First-principles data

compound & symmetry & case & functional & remark & computed band gap [eV] & expt. \\
\hline
Pb4(BO3)2(SO4) & P21/c & - & HSE06 & - & 4.2 & band gap 4.03 eV (monoclinic) \\
LaCuOS & P4/nmm & - & r2SCAN & - & 1.9 & band gap 3.1 eV (ZrCuSiAs type, direct) \\
Ag$_{6}$Mo$_{10}$O$_{33}$ & P$\bar{1}$ & - & revPBE & it relaxed far from the starting structure & 2.2 & - \\
CrC$_{6}$O$_{6}$ & Pnma & - & revPBE & it relaxed far from the starting structure & 3.8 & - \\
MgS & F$\bar{4}$3m & geometry optimized with r2SCAN & TASK & - & 5.6 & - \\
beta-NaFeO2-type LiGaSe$_{2}$ & - & geometry optimized with r2SCAN & DD-r2SCANH with spin-orbit coupling & - & 3.7 & band gap 3.34 eV (single crystal, 298 K) \\
xenotime YPO$_{4}$ & I4$_{1}$/amd & geometry optimized with r2SCAN & r2SCAN0 & - & 9.0 & band gap 8.1 eV \\
SrCd$_{2}$Sb$_{2}$ & P$\bar{3}$m1 & at the r2SCAN+rVV10 geometry & G0W0 from HSE06 & - & 0.8 & - \\
mixed-valence perovskite CsAuI$_{3}$ & - & - & revPBE & - & 0.9 & band gap 1.31 eV (mixed-valence double perovskite, direct) \\
stibnite Sb$_{2}$S$_{3}$ & Pnma & - & HSE06+D3 & - & 1.7 & band gap 1.78 eV (direct) \\
russellite Bi$_{2}$WO$_{6}$ & - & geometry optimized with r2SCAN & G0W0 from r2SCAN, plus r2SCAN's shift by spin-orbit coupling & - & 3.7 & - \\
cubic CsPbCl$_{3}$ & Pm$\bar{3}$m & at the r2SCAN+rVV10 geometry & HSE06 & - & 2.7 & - \\
CdI2-type CoI$_{2}$ & - & - & B3LYP & it relaxed far from the starting structure & 2.9 & - \\
stannite Cu$_{2}$CoSnS$_{4}$ & - & - & AM05 & - & 0.0 & - \\
Eu$_{2}$ZnGe$_{2}$OS$_{6}$ & P$\bar{4}$2$_{1}$m & - & B3LYP & - & 2.0 & band gap 2.35 eV (powder, diffuse reflectance) \\
Bi$_{4}$GeTe$_{7}$ & P$\bar{3}$m1 & at the r2SCAN+rVV10 geometry & DD-r2SCANH & without spin–orbit coupling, which may invert its bands & 0.9 & band gap 0.21 eV (powder, temperature dependence of resistivity in the intrinsic region) \\
rocksalt SnTe & - & - & B3LYP & - & 1.0 & band gap 0.18 eV (rock salt) \\
CsGdHgSe$_{3}$ & Cmcm & - & rVV10 & - & 1.1 & band gap 2.53 eV (orthorhombic, single crystal, (001) face) \\
ZnTe & - & at the r2SCAN+rVV10 geometry & QSGW & - & 3.1 & band gap 2.26 eV (298 K) \\
Ba2SmInTe5 & Cmc21 & - & revPBE & 4f levels left out & 0.8 & - \\
monoclinic TlGaSe2 & C2/c & on the r2SCAN+rVV10 structure & CAM-B3LYP & - & 4.3 & band gap 1.93 eV (indirect) \\
Heusler Ru$_{2}$TiSn & - & - & HSE06+D3 & - & 0.7 & - \\
Ag$_{7}$AsS$_{6}$ & P2$_{1}$3 & - & optB88-vdW & - & 0.4 & - \\
CrCl3 & C2/m & - & PBEsol & - & 1.6 & optical gap 3.1 eV (monoclinic layered, optical transmission) \\